Q: What does BEEF-vdW give for Ru incorporated on the vanadium sublattice (Ru<sub>V</sub>) in MAX-phase GaV<sub>2</sub>C (sublattice concentration 1/16)?
A: The electronic DOS in a window of about ±0.4 eV centered on the Fermi energy is 0.605 states/eV per atom.

Task: estimate the HISS result for Hg substituting for Zn (next to 2 Zn) in Sr3Zn3Ga [P-1] (1 in 12).
Answer: electronic DOS in a window of about ±0.4 eV centered on the Fermi energy 0.523 states/eV per atom

Task: estimate the HSE06 result for TlAsF6 [R-3].
Answer: calculated VBM–CBM gap 6.5 eV

Q: What does HSE06 give for Ga substituting for B (4-fold site) in KB3H8 [P21/m] (1 in 12)?
A: The calculated largest eigenvalue gap in the neighborhood of the Fermi level is 7.099 eV and the calculated highest occupied to lowest unoccupied eigenvalue gap is 7.099 eV.

Q: What does HSE06 give for Ag incorporated on the Mo sublattice (Ag<sub>Mo</sub>) in MoP<sub>2</sub> [Cmc2<sub>1</sub>] (dopant: Ag, 12.5%)?
A: The electronic DOS in a window of about ±0.4 eV centered on the Fermi energy is 0.165 states/eV per atom.

Task: estimate the r2SCAN result for Ga incorporated on the Pt sublattice (Ga<sub>Pt</sub>) (6-fold site) in NiPt<sub>4</sub>La [P-31m] (sublattice concentration 1/24).
Answer: substitutional energy -0.4 eV

Task: estimate the r²SCAN+SOC result for La incorporated on the Ba sublattice (La<sub>Ba</sub>) in Ga<sub>2</sub>Pt<sub>2</sub>Ba [I4/mmm] (sublattice concentration 1/5) (remark: doubtful: it includes the strain energy of another functional's geometry).
Answer: substitutional energy -0.9 eV

Q: What does PET-MAD-S 1.6 (machine-learned potential) give for LiSrP [P63/mmc]?
A: The enthalpy of formation is -1.2 eV/atom.

Q: What does SevenNet-l3i5 (machine-learned potential) give for Cd incorporated on the Ga sublattice (Cd<sub>Ga</sub>) (4-fold site) in Ga<sub>2</sub>Au<sub>2</sub>Y [Cmme] (sublattice concentration 1/12) (remark: doubtful: it relaxed to a cell whose proportions differ from the given one's by over 8%)?
A: The substitutional energy is 0.4 eV.

Q: What does HSE06 give for Rh<sub>5</sub>Hf<sub>4</sub>Sc (1 1 0) [P4/mmm] (film thickness 4.6 Å)?
A: The calculated VBM–CBM gap is 0.0 eV.

Task: estimate the vdW-DF-cx result for AuAgCuIn3 [C2/m].
Answer: electronic DOS in a window of about ±0.4 eV centered on the Fermi energy 0.325 states/eV per atom

Q: What does LDA give for the (010) surface of LiAg3Ru2O6 [C2/m] (8.9 Å film)?
A: The electronic DOS in a window of about ±0.2 eV centered on the Fermi energy is 0.563 states/eV per atom, the spin polarization near E<sub>F</sub> is -11.58 % and the maximum atom-resolved spin moment is 0.964 Bohr magnetons.

Q: What does PBEsol give for IrFe<sub>4</sub> (1 1 0) [I4/m] (film thickness 9.1 Å)?
A: The electronic DOS in a window of about ±0.2 eV centered on the Fermi energy is 1.151 states/eV per atom, the spin polarization near E<sub>F</sub> is -13.00 % and the maximum atom-resolved spin moment is 2.921 Bohr magnetons.

Q: What does SOGGA give for CsRbNa2Zn2S4 [C2]?
A: The electron band mass is 0.26 m_0.

Task: estimate the HSE06 result for Cd incorporated on the In sublattice (Cd<sub>In</sub>) in InTiHf<sub>2</sub>C [P2/m] (sublattice concentration 1/6) (remark: doubtful: it includes the strain energy of another functional's geometry).
Answer: substitutional energy 0.3 eV

Task: estimate the r2SCAN result for a neutral O vacancy (site 3 of 4) in Sn2SiGeO8 [C2] (24-atom cell).
Answer: displacement d<sub>max</sub> of the most displaced host atom 0.444 Å

Q: What does SevenNet-l3i5 (machine-learned potential) give for RbCs<sub>3</sub>Br<sub>4</sub>F<sub>4</sub> [Amm2]?
A: The atomic volume is 32 Å³ per atom.

Task: estimate the HISS result for InAuMg [F-43m] (remark: doubtful).
Answer: electronic DOS in a window of about ±0.4 eV centered on the Fermi energy 0.385 states/eV per atom

In the lab, CuInS2 (I-42d) shows a formation enthalpy of -221.7 kJ/mol.
Task: estimate the r²SCAN+D3(BJ) result for chalcopyrite CuInS2 [I-42d].
Answer: enthalpy of formation -0.7 eV/atom

Task: estimate the SevenNet-l3i5 (machine-learned potential) result for a neutral Al antisite on the P site (Al<sub>P</sub>) (next to 4 Ga) in AlGa<sub>3</sub>P<sub>3</sub>Sb [Amm2] (relative to the pure elements, supercell of 32 atoms).
Answer: formation energy 1.5 eV

Q: What does rVV10 give for an ultrathin sheet of Re<sub>2</sub>SSe<sub>2</sub>Te [P-1] (1L)?
A: The cleavage energy is 0.4 J m⁻².

Task: estimate the r2SCAN result for Y incorporated on the La sublattice (Y<sub>La</sub>) (next to 4 Fe and 10 Sn) in Sn<sub>7</sub>Fe<sub>2</sub>La<sub>3</sub> [P2/m] (sublattice concentration 1/6).
Answer: electronic DOS in a window of about ±0.4 eV centered on the Fermi energy 0.570 states/eV per atom and spin polarization near E<sub>F</sub> -37.77 %

Task: estimate the SevenNet-l3i5 (machine-learned potential) result for Pd<sub>2</sub>RhY<sub>3</sub>Mg<sub>3</sub> [P-62m].
Answer: G<sub>Hill</sub> 17.96 GPa, aggregate Young's modulus Y (VRH) 49.78 GPa, second-order elastic constant C<sub>11</sub> 94.15 GPa, second-order elastic constant C<sub>12</sub> 55.90 GPa, second-order elastic constant C<sub>13</sub> 67.66 GPa and second-order elastic constant C<sub>33</sub> 82.33 GPa

Task: estimate the vdW-DF result for ZnIrSr<sub>2</sub> [R3m] (remark: doubtful: it includes the strain energy of another functional's geometry).
Answer: enthalpy of formation -0.4 eV/atom

Q: What does PBEsol give for the (100) surface of MgBiS2Br [C2/m] (18.9 Å film)?
A: The calculated direct gap E<sub>g</sub>,dir is 1.317 eV.

Task: estimate the optB88-vdW result for the (010) surface of YAlN2 [Pna21] (7.0 Å film).
Answer: calculated direct gap E<sub>g</sub>,dir 1.996 eV

Task: estimate the r2SCAN result for Cd incorporated on the Au sublattice (Cd<sub>Au</sub>) in AgAuZr<sub>2</sub> [I4/mmm] (sublattice concentration 1/8).
Answer: substitutional energy 0.9 eV

Task: estimate the MACE-MPA-0 (machine-learned potential) result for AgNiCo<sub>2</sub> (1 1 0) [P4mm] (film thickness 5.5 Å).
Answer: surface energy 1.7 J m⁻²

Q: What does HSE06 give for OsK<sub>2</sub>O<sub>2</sub>Cl<sub>4</sub> (1 0 1) [I4/mmm] (film thickness 5.4 Å)?
A: The mean distance to the closest neighbouring atom is 2.273 Å, the geometric slab thickness excluding atomic radii is 2.945 Å and the min. internuclear distance is 1.721 Å.

Q: What does PBEsol give for Ag<sub>8</sub>Au (1 1 0) [I4/mmm] (film thickness 6.1 Å) (remark: doubtful: the k-mesh, or the interpolation on it, may be too coarse)?
A: The electronic DOS in a window of about ±0.2 eV centered on the Fermi energy is 0.330 states/eV per atom.

Task: estimate the r2SCAN result for Al<sub>8</sub>Pt<sub>2</sub>Rh<sub>3</sub>Ir<sub>3</sub> [Fmm2].
Answer: atomic volume 14 Å³ per atom

Task: estimate the PBEsol result for Cd substituting for Al (next to 4 Co and 4 Ni) in CoNi3Al4 [Pmmm] (1 in 16).
Answer: lattice parameter a 2.831 Å, cell parameter along the b axis 4.087 Å, c-axis lattice parameter 8.164 Å, mean distance between the dopant and its 8 nearest neighbours 2.570 Å and relative variation of the volume per atom 1.672 %